DFT results

compound  symmetry  system  functional  remark  result  measured
monoclinic Ag₂Cd₄Tl₂S₇Cl  No. 8  dopants close together  DFT-PBEsol  doubtful  interaction energy of the pair (negative for attraction) -0.582 eV  -
monoclinic Hf₂N₂O  No. 12  -  MACE-MPA-0 (machine-learned potential)  -  formation energy -2.27 eV/atom  -
trigonal Co₂AgCu₃  No. 156  -  PBEsol+DMFT  -  largest lasting moment of a d shell in the paramagnet 0.918 μB; largest instantaneous moment of a d shell 1.655 μB  -
orthorhombic TiRu₃P₂(010) slab  No. 26  t_film = 13.6 Å  r²SCAN+D3(BJ)  -  work function 3.98 eV  -
orthorhombic CaYAu₂Ga₄  No. 38  neutral Ga monovacancy (site 1 of 2), 32-site supercell, all Δμ = 0 relative to the elemental phases  DFT-HSE06  doubtful: it includes the strain energy of another functional's geometry  formation energy 1.45 eV  -
rhombohedral CaY₂Al₉  No. 166  Hf-on-Ca substitution, 1 out of 4  r²SCAN+SOC  doubtful: it includes the strain energy of another functional's geometry  substitution energy 1.15 eV  -
cubic Ba₂MgRuO₆  No. 225  Sn-on-Mg substitution, 1 out of 4  r²SCAN+rVV10  not the ground state  substitution energy 0.63 eV  -
GdSI  Pmmn  sheet, 1 layer  rVV10  -  ionization energy 6.57 eV  -
cubic Mg₂Sc₆N  No. 225  neutral Mg antisite on the Sc site, 36-site supercell, all Δμ = 0 relative to the elemental phases  DFT-PBEsol  -  formation energy 0.44 eV  -
monoclinic NiS₆F₂  No. 12  -  rVV10  not the ground state  mean spacing of the layers 5.406 Å  -
orthorhombic Au₃Cu(110) slab  No. 47  t_film = 4.1 Å  DFT-PBEsol  -  density of states within about 0.2 eV of the Fermi level 0.344 states/eV per atom  -
hexagonal Zr₄RuAlC₂  No. 187  -  DFT-r2SCAN  -  formation energy -0.67 eV/atom  -
tetragonal nickel aluminum oxide (NiAl₂O₄)  No. 141  Cu-on-Al substitution, 1 out of 8  DFT-PBEsol  -  substitution energy 6.10 eV  -
tetragonal Sc₂RuZn₄(100) slab  No. 129  t_film = 6.7 Å  HISS  -  density of states within about 0.2 eV of the Fermi level 0.354 states/eV per atom  -
monoclinic HfTaVSi₆  No. 3  -  WC  -  density of states within about 0.4 eV of the Fermi level 0.293 states/eV per atom  -
SrFeB  P4/nmm  (100) surface, 7.4 Å film  PBEsol+DMFT  -  largest lasting moment of a d shell in the paramagnet 0.529 μB; largest instantaneous moment of a d shell 1.780 μB; mass enhancement of the quasiparticles 1.487  -
tetragonal ScAuAg(110) slab  No. 107  t_film = 9.9 Å  TM  -  density of states within about 0.2 eV of the Fermi level 0.602 states/eV per atom  -
tetragonal Zr₃Au₂In  No. 123  -  optB88-vdW  -  density of states within about 0.4 eV of the Fermi level 0.902 states/eV per atom  -
tetragonal Nb₂VAu  No. 123  Ta-on-Nb substitution, Ta doping level: 12.5%  DFT-r2SCAN  -  lattice constant a 3.245 Å; lattice constant c 6.342 Å; mean distance from the doped site to its 14 nearest neighbours 2.966 Å; change in volume per atom -0.115 %  -
NiIn2GeO6  R3  -  DFT-HSE06  -  calculated widest gap near the Fermi level 3.114 eV; calculated gap between filled and empty levels 3.114 eV; largest spin moment on one atom 1.745 μB  -
ε-Fe₃Ge  -  -  optB86b-vdW  -  density of states within about 0.4 eV of the Fermi level 0.883 states/eV per atom; spin polarisation near the Fermi level -23.82 %; largest spin moment on one atom 2.053 μB  ordered moment 2 μB (hexagonal kagome, Mn3Sn type, for Fe)
TaNb7As3P5  C2  neutral Nb-on-As antisite (next to 6 Nb), 32-atom cell, from the pure elements  DFT-HSE06  doubtful: it includes the strain energy of another functional's geometry  formation energy 4.58 eV  -
monoclinic Ti₄W(010) slab  No. 11  t_film = 4.6 Å  rev-vdW-DF2  -  calculated band gap 0.00 eV  -
Co2PtNi2  C2/m  (001) surface, 12.1 Å film  DFT-HSE06  doubtful: the run may have ended in a false, metastable or unconverged electronic or spin state  net magnetic moment 1.25 μB/atom  -